Computed values

HSE06 gives ScBO$_{2}$Se (space group Cmc2$_{1}$) a calculated minimum direct energy gap of 2.83 eV. HSE06 gives half-Heusler LiMgBi a calculated minimum direct energy gap of 1.12 eV. Experimentally, it has a band gap of 0.4 eV (antifluorite type). HSE06 gives Sr$_{2}$BN$_{2}$Br (space group R-3m) a calculated minimum direct energy gap of 4.02 eV, a crystallographic density D$_{x}$ of 3.73 g/cm^3 and a formation energy ΔE$_{cp}$ relative to the most competing phases of -52 meV/atom. Experimentally, Sr2BN2Br (trigonal) has a density of 3.77 g/cm³ (X-ray density). HSE06 predicts that AgCuZnGeTe$_{4}$ (space group I-4) has a calculated minimum direct energy gap of 0.42 eV, a crystallographic density D$_{x}$ of 5.84 g/cm^3 and a formation energy ΔE$_{cp}$ relative to the most competing phases of 20 meV/atom. B3LYP gives β-HgS (space group F-43m) a calculated minimum direct energy gap of 0.42 eV and a crystallographic density D$_{x}$ of 7.01 g/cm^3. In the lab, it shows a density of 7730 kg/m³ (β, 298 K). In the lab, HgS (F-43m) shows an optical gap of 0.54 eV (film, absorption edge from transmission and reflection). HSE06 gives Ba2Y2Zn8O13 (space group P1) a calculated minimum direct energy gap of 3.26 eV and a calculated electronic band gap E$_{g}$ with SOC included of 3.26 eV. HSE06 predicts that PdTeI2 (space group P-1) has a calculated minimum direct energy gap of 1.13 eV. HSE06 predicts that Rb$_{3}$ScNb$_{2}$O$_{8}$ (space group P-3m1) has a calculated minimum direct energy gap of 5.75 eV. HSE06 gives FeSb$_{3}$O$_{7}$ (space group P2$_{1}$) a calculated minimum direct energy gap of 2.66 eV. HSE06 gives ThNiSn (space group F-43m) a calculated minimum direct energy gap of 0.62 eV. HSE06 gives Sr$_{4}$Ta$_{2}$O$_{9}$ (space group P-3c1) a calculated minimum direct energy gap of 5.79 eV. r2SCANh gives CuTaO3 (space group C2/m) a calculated minimum direct energy gap of 2.64 eV, a calculated electronic band gap E$_{g}$ with SOC included of 2.56 eV, a crystallographic density D$_{x}$ of 7.08 g/cm^3 and a formation energy ΔE$_{cp}$ relative to the most competing phases of 39 meV/atom. Experiment gives CuTaO3 (R-3c) a band gap of 2.23 eV (powder, diffuse reflectance). HSE06 predicts that Mg$_{2}$HgCdS$_{4}$ (space group I-42m) has a calculated minimum direct energy gap of 2.59 eV, a crystallographic density D$_{x}$ of 4.21 g/cm^3 and a formation energy ΔE$_{cp}$ relative to the most competing phases of 14 meV/atom. HSE06 predicts that perovskite TbScO$_{3}$ (remark: 4f levels left out) has a calculated minimum direct energy gap of 6.34 eV. Measurements on TbScO3 (Pnma) find an optical gap of 5.61 eV (extrapolated as a direct edge, at an unstated temperature, by spectroscopic ellipsometry, on a film). HSE06 predicts that Cs$_{2}$SnO$_{2}$ (space group P-1) has a calculated minimum direct energy gap of 2.30 eV. HSE06 predicts that Ca4PdO6 (space group R-3c) has a calculated minimum direct energy gap of 3.60 eV. HSE06 gives Li$_{4}$Sn$_{3}$O$_{8}$ (space group R-3m) a calculated minimum direct energy gap of 4.49 eV, a calculated electronic band gap E$_{g}$ with SOC included of 4.49 eV, a crystallographic density D$_{x}$ of 5.01 g/cm^3 and a formation energy ΔE$_{cp}$ relative to the most competing phases of 45 meV/atom. HSE06 gives ordered ZnSe$_{0.2}$S$_{0.8}$ (space group I-4m2) a calculated minimum direct energy gap of 2.96 eV, a calculated electronic band gap E$_{g}$ with SOC included of 2.88 eV, a crystallographic density D$_{x}$ of 4.31 g/cm^3 and a formation energy ΔE$_{cp}$ relative to the most competing phases of 6 meV/atom. HSE06 predicts that Ag$_{2}$CdZn$_{3}$Ga$_{2}$Se$_{8}$ (space group P1) has a calculated minimum direct energy gap of 1.81 eV. HSE06 predicts that TlCuHfS$_{3}$ (space group Cmcm) has a calculated minimum direct energy gap of 1.77 eV. HSE06+D3 predicts that CsSbO$_{3}$ (space group R-3) has a calculated minimum direct energy gap of 4.80 eV, a calculated electronic band gap E$_{g}$ with SOC included of 4.58 eV, a crystallographic density D$_{x}$ of 5.52 g/cm^3 and a formation energy ΔE$_{cp}$ relative to the most competing phases of -8 meV/atom. HSE06 gives I-Cu$_{2}$WSe$_{4}$ a calculated minimum direct energy gap of 2.17 eV. r2SCAN+U predicts that NaGaW$_{2}$O$_{8}$ (space group P2/c) has a calculated minimum direct energy gap of 3.88 eV. HSE06 predicts that Ag$_{2}$SiO$_{3}$ (space group P2$_{1}$2$_{1}$2$_{1}$) has a calculated minimum direct energy gap of 2.15 eV, a crystallographic density D$_{x}$ of 5.90 g/cm^3 and a formation energy ΔE$_{cp}$ relative to the most competing phases of 21 meV/atom. Measurements on it find a density of 6.07 g/cm³ (orthorhombic).